Calculated properties

Measurements on NaNiO2 (monoclinic Jahn-Teller distorted layered structure, C2/m) find an ordered moment of 1 μB (powder, for Ni, neutron diffraction). Calculations on NaNiO2 (space group Cmcm) (AFM, alternating (010) planes) with DFT (PBEsol) yield a maximum site-projected spin moment of 0.677 μ_B and a total energy relative to the FM-initialised calculation of 23.92 meV per Ni atom.
With DFT-LDA, we obtain for MnZnSe2 (space group C2/m) (-2% (001) biaxial strain) a maximum site-projected spin moment of 4.437 μ_B.
With PBE+U, we obtain for Co2Mn3FeO8 (space group R-3m) a maximum site-projected spin moment of 4.290 μ_B.
With DFT (PBE), we obtain for CoZn2O3 (space group Cmc21) (AFM, alternating (001) planes) a maximum site-projected spin moment of 2.405 μ_B and a total energy with respect to the ferromagnetically initialised solution of -20.36 meV per Co atom.
With r2SCAN meta-GGA, we obtain for Ag2ZnFeF7 (space group Ima2) a maximum site-projected spin moment of 4.270 μ_B.
With AM05, we obtain for Mn3FeF8 (space group P2/m) a maximum site-projected spin moment of 4.558 μ_B.
Calculations on cubic Rb2KFeF6 with revPBE yield a maximum site-projected spin moment of 4.152 μ_B.
With PBE+U, we obtain for RbSbCrO4 (space group R-3) a maximum site-projected spin moment of 2.940 μ_B.
Calculations on CaCuFeF6 (space group P-31c) with PBE+U yield a maximum site-projected spin moment of 4.320 μ_B.
Measurements on FeBO3 (R-3c) find an ordered moment of 4.7 μB (for Fe, 77 K). With BLYP, we obtain for calcite-type FeBO3 (space group R-3c) a maximum site-projected spin moment of 3.781 μ_B.
In the lab, BiFeO3 (R3c) shows an ordered moment of 3.9 μB (for Fe, give or take 0.2, including the spin that spreads onto neighbouring oxygen, at 5 K, by inelastic neutron scattering, on a single crystal). Calculations on α-BiFeO3 with DFT-LDA yield a maximum site-projected spin moment of 3.523 μ_B.
Calculations on V4TlO8 (space group P1) with PBE+U yield a maximum site-projected spin moment of 1.840 μ_B.